DFT results

ordered Si0.5Sn0.5 (space group P6_3mc), (0001) biaxial strain, ε = +1% / DFT-LDA / lowest q = 0 optical phonon frequency ν_opt (minus sign if imaginary) 43.00 1/cm
LiPSe2 (space group Cc), (100) biaxial strain, ε = +2.4% / HSE06@PBE / computed minimum vertical band gap 1.894 eV
Ta2WS6 (space group Cm), (001) biaxial strain, ε = +2% / r2SCAN+rVV10 / density of electronic states g(E) within roughly 0.2 eV on either side of the Fermi level 0.520 states/eV per atom
Fe3PtNi8 (space group Pmmm), (001) biaxial strain, ε = +1.5% / MACE-MPA-0 (machine-learned potential) / cell volume per atom 11.8 Å^3/atom
LiZrNbAg (space group Pmm2) / DFT (PBE) / density of electronic states g(E) within roughly 0.2 eV on either side of the Fermi level 0.949 states/eV per atom / isotropic shear modulus μ (Hill approximation) 20.48 GPa / modulus of elasticity (Hill average) 56.97 GPa
NaAlAsI (space group Fmmm), (010) biaxial strain, ε = +0.5% / HSE06@PBE / computed minimum vertical band gap 2.057 eV
CuInSSe (space group Pmm2), -1.5% [100] uniaxial strain / DFT (PBEsol) / cell volume per atom 22.3 Å^3/atom
Ga (space group Cmce), -1.2% biaxial strain in the (001) plane / RPBE+D3 / cell volume per atom 19.8 Å^3/atom; vs measured: unstrained Ga (Cmce): volume 19.59 Å³/atom (diffraction)